Simulation summary

We ran PET-MAD-S 1.6 (machine-learned potential) on Al7PAs6 (space group R3m) (+2% biaxial strain in the (0001) plane) and found that its volume per atom is 23.3 Å3/atom. When hexagonal Sr6Ca6SnSi5 (space group P-6) (-0.75% biaxial strain in the (0001) plane) is calculated with r²SCAN, the volume per atom is 30.9 Å3/atom. When cubic TaZrAl4 (space group F-43m) is calculated with PET-OMAD-S (machine-learned potential), the volume per atom is 16.3 Å3/atom. When Sr2TiNbO6 (space group I4/m) is calculated with MACE-MPA-0 (machine-learned potential), the volume per atom is 12.9 Å3/atom. We ran MACE-MPA-0 (machine-learned potential) on Mg3Y2Co2 (space group C2/m) (+1.5% biaxial strain in the (010) plane) and found that its volume per atom is 21.2 Å3/atom. We ran PET-OMAD-S (machine-learned potential) on orthorhombic YSc3In2N6 (space group Amm2) (-3.6% biaxial strain in the (001) plane) and found that its volume per atom is 11.8 Å3/atom. We ran sX-LDA on rhombohedral Ag3TeS3F (space group R3m) and found that its volume per atom is 23.4 Å3/atom. We ran OFR2 on L12 Fe3Pt (space group Pm-3m) (+0.5% biaxial strain in the (111) plane) and found that its volume per atom is 12.6 Å3/atom. In the lab, unstrained Fe3Pt (Pm-3m) shows a volume of 12.97 Å³/atom (diffraction). When rhombohedral Mg2Mn2S3Se (space group R3m) is calculated with HSE (remark: not the ground state), the volume per atom is 23.5 Å3/atom. When CaMoF6 (space group R-3m) is calculated with SevenNet-0 (machine-learned potential), the volume per atom is 13.5 Å3/atom. When hexagonal Zr4HfSiN2 (space group P-6m2) (+2.4% biaxial strain in the (0001) plane) is calculated with GGA-PBEsol, the volume per atom is 16.7 Å3/atom. We ran SevenNet-0+D3(BJ) (machine-learned potential) on monoclinic Al2TaNbO8 (space group Cm) and found that its volume per atom is 12.0 Å3/atom. We ran HSE12s on CaIr2Pb7 (space group I4/mmm) and found that its volume per atom is 25.9 Å3/atom. When monoclinic CuGe2As3 (space group Cc) (at 1 GPa) is calculated with SOGGA, the volume per atom is 21.3 Å3/atom. When perovskite caesium cadmium fluoride is calculated with MS-B86bl, the volume per atom is 19.3 Å3/atom. We ran Stillinger-Weber (force field) on monoclinic Cd4S3Te (space group Pm) and found that its volume per atom is 26.9 Å3/atom. When triclinic C28H24N2O4S4 (space group P-1) is calculated with r2SCAN+rVV10, the volume per atom is 10.0 Å3/atom. Experimentally, it has a volume of 10.78 Å³/atom (296 K, diffraction). We ran PET-OMat-S (machine-learned potential) on trigonal AlB5N6 (space group P3m1) (at 3 GPa) and found that its volume per atom is 6.7 Å3/atom. When hexagonal HgZnSSe (space group P63mc) is calculated with BEEF-vdW, the volume per atom is 25.9 Å3/atom. When SrCrF6 (space group R-3m) is calculated with GGA-PBEsol, the volume per atom is 12.4 Å3/atom. Measurements on it find a volume of 12.52 Å³/atom (diffraction). When tetragonal Ge9Sn (space group I-4) (-1.6% biaxial strain in the (001) plane) is calculated with optPBE-vdW, the volume per atom is 24.7 Å3/atom. We ran PET-OMat-S+D3(BJ) (machine-learned potential) on kyanite (Al2SiO5) (space group P-1) (-2.4% biaxial strain in the (100) plane) and found that its volume per atom is 9.0 Å3/atom. As measured, unstrained Al2SiO5 (P-1) has a volume of 9.17 Å³/atom (298 K, diffraction). We ran TM on triclinic CsIBr6 (space group P-1) (started as P-1) and found that its volume per atom is 37.1 Å3/atom. We ran HSE on trigonal Hf2CoCu3Al2 (space group P3m1) (+0.8% uniaxial strain along [11-20]) and found that its volume per atom is 15.0 Å3/atom.